Simulation summary

Crystal, Space group, Case, Theory, Result, lab value
NaAg3S2, Fd-3m, -, DFT (LDA), atomic volume 18.1 Å3/atom, volume 19.66 Å³/atom (diffraction)
magnesium indium selenide, R-3m, -, DFT (LDA), atomic volume 26.4 Å3/atom, -
cadmium chloride, R-3m, +1.5% (0001) biaxial strain, r2SCAN+D3(BJ), atomic volume 25.0 Å3/atom, unstrained CdCl2 (R-3m): volume 24.94 Å³/atom (diffraction)
Tl2PbSnIBr5, Pmmm, -, optB86b-vdW, hole effective mass (harmonic mean over directions) 0.071 m0, -